First-principles data

compound; space group; case; functional; remark; result; expt.
Fe2GaMn; P4/mmm, no. 123; -; r²SCAN; -; total magnetic moment per atom 2.04 Bohr magnetons per atom; -
MgN3NaW; Pca2_1, no. 29; -; r²SCAN, with faces that a learned potential relaxed and DFT didn't; -; formation energy of a 5 nm nanoparticle from MLIP-relaxed slabs (no DFT relaxation) -0.672 eV atom⁻¹; -
Mo3N10Si2Ta2Ti2; R3m, no. 160; -; r²SCAN; -; ΔHf -1.11 eV atom⁻¹; -
ordered WSe0.5S1.5; R3m, no. 160; -; the study of doping limits (r²SCAN+rVV10, against HSE06's band edges); -; "p-type pinning level E_pin − E_VBM -1.51 eV; n-type doping limit below the CBM -0.89 eV"; -
O12Tl3Y5; R-3, no. 148; -; HSE; -; atomic volume 14.8 Å³/atom; -
B2BeSi2; P6_3mc, no. 186; -; r²SCAN; -; "crystallographic density Dx 2.71 g/cc; energy relative to competing phases 51 meV/atom; E_coh 5.12 eV atom⁻¹"; -
Li3Ag2Sc3In2O10; P-3m1; -; a fit to the RPA's screening (on r²SCAN's bands); -; screening wavenumber 1.39 Å⁻¹; -
CNTaW; P-6, no. 174; -; r²SCAN; -; total magnetic moment per atom 0.00 Bohr magnetons per atom; -
AsInY(001) slab; P4/nmm, no. 129; sites: 1; RPA, on RPBE's structures; -; CO adsorption energy E_ads calculated within the random-phase approximation (RPA) -0.36 eV; -
AgCuS4SiZn; Pc, no. 7; -; HSE; -; "calculated direct band gap 2.95 eV; calculated band gap with SOC 2.94 eV; crystallographic density Dx 4.16 g/cc; energy relative to competing phases 0 meV/atom"; -
β-SiZr(101) slab; -; -; r²SCAN; -; surface energy γ 1.63 J m⁻²; -
HfSn3O8; Pmma; -; r²SCAN; -; "modulus of elasticity in shear 100 GPa; Young's modulus (Y) 260 GPa"; -
MnNi3O5; C2/m, no. 12; -; r²SCAN+U; the magnetic order is undecided; "largest atomic magnetic moment 2.72 μB; net magnetization 0.39 T; FM stabilisation energy against the most favourable competing order -59 meV per magnetic atom"; -
alpha-As2Te3; C2/m; -; HSE; -; calculated energy gap 0.76 eV; band gap = 1.0 eV (298 K)
ordered BSe0.5S0.5; R3m, no. 160; Cd replacing B; the study of a defect (r²SCAN+rVV10, against HSE06's band edges); -; energy of formation of the defect with the Fermi energy at the gap centre, in the growth limit that favours it 2.61 eV; -
Cs2MnSe2; Pccm, no. 49; -; r²SCAN+rVV10; -; atomic volume 42.1 Å³/atom; Cs2MnSe2 (Ibam): volume = 36.33 Å³/atom (diffraction)
BePd40Sc7Sn8(001) slab; I4/mmm, no. 139; -; r²SCAN; -; surface energy γ 1.45 J m⁻²; -
BaZr2CAs2; P4/mmm; -; r²SCAN; -; ΔHf -1.04 eV atom⁻¹; -
BeSiAs2; Pna21; (120) surface; r²SCAN; perhaps lowered by a distortion; surface energy γ 0.84 J m⁻²; -
ordered GaSe0.5S0.5(10-13) slab; P6_3mc, no. 186; -; r²SCAN+rVV10; may be polar; surface energy γ 0.83 J m⁻²; -
SrHfSiO5; C2/c; -; r²SCAN+U, at the ground state's structure; -; estimated depth of the Ce³⁺ 5d level below the conduction band edge 1.13 eV; -
FHOZn; Pnma, no. 62; -; HSE; -; calculated direct band gap 4.87 eV; -
Br32Ca16CrCs15I16; Cm, no. 8; -; r²SCAN0; the magnetic order is undecided; "largest atomic magnetic moment 4.37 μB; net magnetization 0.02 T"; -
AgAu2O6Sc3; C2/m, no. 12; -; r²SCAN; -; ΔHf -2.47 eV atom⁻¹; -
In15IrO40Si8; P2, no. 3; -; an optimally tuned hybrid with spin-orbit coupling; -; calculated energy gap 2.98 eV; -
Mn2Co3Ge; Cmmm; -; r²SCAN; -; total magnetic moment per atom 1.56 Bohr magnetons per atom; -
AsIn3Se2; P3m1, no. 156; -; r²SCAN+rVV10; -; "modulus of elasticity in shear 18 GPa; Young's modulus (Y) 45 GPa"; -
B18Nb4Pt6Ti5; R-3m, no. 166; -; r²SCAN; -; ΔHf -0.78 eV atom⁻¹; -
Al6O11Sn; C2/m, no. 12; -; r²SCAN; -; "crystallographic density Dx 4.16 g/cc; energy relative to competing phases 98 meV/atom; E_coh 6.08 eV atom⁻¹"; -
Ca2O4Sn; Pbam, no. 55; -; r²SCAN; -; "shallow-donor binding energy in the hydrogenic effective-mass approximation 52.9 meV; hydrogenic donor radius 11.6 angstrom; static permittivity εs in the screened Coulomb potential of a point charge 11.6"; -
Ag2HgSnTe4; I-4, no. 82; -; r²SCAN+rVV10; -; "crystallographic density Dx 6.51 g/cc; energy relative to competing phases 16 meV/atom; E_coh 2.71 eV atom⁻¹"; -
Ac2MgHfS6; P21/c; (10-2) surface; r²SCAN+rVV10; -; surface energy γ 0.92 J m⁻²; -